Crystal & Symmetry & System & Method & Remark & Result & experiment \\
\hline
cubic LaCoO$_3$ & - & P = 10 GPa & LDA & doubtful: the result may owe much to the strain of another method's geometry & net magnetic moment μ 0.19 μ_B/atom & LaCoO3 (phase not stated): saturation moment per atom = 0.14 μB (epitaxial film under tensile strain) \\
G-phase Ti$_6$Ni$_{16}$Ge$_7$ & - & (110) biaxial strain, ε = +1.2% & r²SCAN & - & calculated E$_{gap}$ 0.00 eV & - \\
altaite (PbTe) & - & - & GFN1-xTB (tight binding) & - & longitudinal wave velocity of the polycrystalline aggregate 4.198 km/s; transverse elastic wave velocity in the polycrystal 2.321 km/s; θ$_D$ from elastic constants 247.3 K & longitudinal speed of sound = 2900 m/s, or 2.9 km/s (NaCl type), transverse speed of sound = 1610 m/s (rock-salt, ultrasonic), Debye temperature = 130 K (rock salt, 300 K) \\
Au$_2$AgSn$_3$ & R-3c & keeping the Au$_2$CuSn$_3$ lattice & LDA & - & near-Fermi-level density of states (DOS, window half-width ≈ 0.4 eV) 0.344 states/eV per atom & - \\
MgO & P4/mmm & - & optB88-vdW & - & volume 15.2 Å^3/atom & MgO (Fm-3m): volume = 9.35 Å³/atom (300 K, diffraction) \\
ordered In$_{0.25}$Ga$_{0.75}$Se$_{0.75}$S$_{0.25}$ & P3m1 & (0001) plane strained biaxially by +2%, remaining dimensions unchanged & HSE06@PBE & - & calculated E$_{gap}$ 1.05 eV & - \\
PbSi$_5$C$_6$ & P3m1 & - & GFN1-xTB (tight binding) & - & stiffness matrix element C13 76.54 GPa; stiffness matrix element C33 405.4 GPa; stiffness matrix element C44 95.44 GPa & - \\
La$_3$TiAl$_2$O$_9$ & P4/mmm & - & r²SCAN & - & near-Fermi-level density of states (DOS, window half-width ≈ 0.4 eV) 0.159 states/eV per atom; spin polarisation in the vicinity of the Fermi level 49.79 %; max. atomic spin moment m$_s$ 0.586 μ_B & - \\
ordered PtS$_{0.5}$Se$_{1.5}$ & P3m1 & uniaxial strain ε = -1.2% along [11-20] & PBE+D3(BJ) & doubtful & near-Fermi-level density of states (DOS, window half-width ≈ 0.2 eV) 0.201 states/eV per atom & - \\
ordered Mg$_{0.5}$Hg$_{0.5}$Se$_{0.75}$Te$_{0.25}$ & Pm & - & GGA-PBEsol & - & ⟨d$_{NN}$⟩ (Mg site, 4-fold coordination) 2.631 Å & - \\
TiMoN & P3m1 & keeping the TiMoC lattice & GGA-PBE & - & near-Fermi-level density of states (DOS, window half-width ≈ 0.2 eV) 0.439 states/eV per atom; mean magnitude of the group velocity on the Fermi surface 4.785 10⁵ m/s & - \\
cubic perovskite PbTiO$_3$ & - & - & r²SCANh & - & calculated min. direct gap 2.627 eV & - \\
NiCu & Pmma & - & RPBE & - & ΔE relative to the P-6m2 configuration 31.54 meV/atom & - \\
NiVAs$_2$ & Pmn2$_1$ & uniaxial strain ∥ [100]: +1.6%, transverse dimensions constant & GGA-PBEsol & - & net magnetic moment μ 0.22 μ_B/atom & - \\
MgGd$_2$Si$_2$ & P4/mbm & - & PBE+U & - & formation energy from the elements -0.68 eV/atom & - \\
MnNiSi & Pnma & - & GGA-PBEsol & - & volume 11.5 Å^3/atom & - \\
rhombohedral LiNbO$_3$ & R3c & - & GGA-PBE & - & harmonic mean of the directional hole effective masses 2.019 mₑ & - \\
ordered InP$_{0.25}$As$_{0.25}$Sb$_{0.5}$ & R3m & - & PET-OMat-S (machine-learned potential) & - & VRH shear modulus G 20.10 GPa; isotropic Young's modulus in the Voigt–Reuss–Hill (VRH) scheme 52.01 GPa; stiffness matrix element C11 72.19 GPa; stiffness matrix element C12 29.44 GPa; stiffness matrix element C13 23.42 GPa; stiffness matrix element C33 81.59 GPa & - \\
Sr$_3$HfSn$_2$O$_9$ & P4/mmm & - & SevenNet-0 (machine-learned potential) & - & stiffness matrix element C44 73.14 GPa & - \\
ordered Li$_2$Zr$_{0.5}$Ti$_{0.5}$SiO$_5$ & P4mm & (001) biaxial strain, ε = -2.4% & GGA-PBEsol & - & strain component in the direction normal to (001) 3.404 % & - \\
L10 FePd & - & P = 10 GPa & GGA-PBEsol & - & lowest Γ-point phonon frequency excluding acoustic modes (imaginary reported as negative) 192.1 cm^-1 & - \\
ordered PdSi$_{0.25}$Ge$_{0.75}$ & Pm & - & MACE-MPA-0 (machine-learned potential) & without LO-TO splitting & top zone-centre optical mode 290 cm^-1 & - \\
ScGe$_2$SbTe$_5$ & P3m1 & - & vdW-DF2 & doubtful: it includes the strain energy of another functional's geometry & formation energy from the elements -0.32 eV/atom & - \\
Y$_3$ScIn$_2$N$_6$ & Pmmm & (001) biaxial strain, ε = +2% & r²SCAN & - & calculated E$_{gap}$ 0.61 eV & - \\
PtSTe & Cm & - & PBE+D3(BJ) & - & near-Fermi-level density of states (DOS, window half-width ≈ 0.4 eV) 0.304 states/eV per atom; ΔE relative to the P21/m configuration 17.27 meV/atom & - \\
ZrAl3-type Pd$_3$Tl & I4/mmm & (110) biaxial strain, ε = +0.5% & MS2 & - & calculated E$_{gap}$ 0.00 eV & - \\
ordered W$_{0.5}$Mo$_{0.5}$S$_{0.75}$Te$_{1.25}$ & Pm & (001) biaxial strain, ε = -3.6% & optB88-vdW & doubtful: the gap is so narrow that the bands may be crossed or inverted & calculated E$_{gap}$ 0.08 eV & - \\
RbC$_8$ & P6/mmm & - & GGA-PBEsol & - & lowest Γ-point phonon frequency excluding acoustic modes (imaginary reported as negative) 57.21 cm^-1 & - \\
Mg2Zn3O5 & R3m & +2.4% biaxial strain in the (0001) plane, other dimensions held & GGA-PBEsol & - & strain energy 11.46 meV/atom; average in-plane stress (tensile positive) 6.968 GPa & - \\
Al2PSb & R3m & +2% biaxial strain in the (0001) plane & r²SCAN+rVV10 & - & strain energy 8.841 meV/atom; average in-plane stress (tensile positive) 2.825 GPa & - \\
ordered W$_{0.25}$Mo$_{0.75}$S$_2$ & P-6m2 & uniaxial strain ε = -0.75% along [11-20] & LDA & doubtful: the k-points may have missed a band edge, or a crossing of bands & calculated E$_{gap}$ 0.72 eV & - \\
Nb$_4$CrN$_5$ & R-3m & - & PET-OMat-S (machine-learned potential) & without LO-TO splitting & top zone-centre optical mode 573 cm^-1 & - \\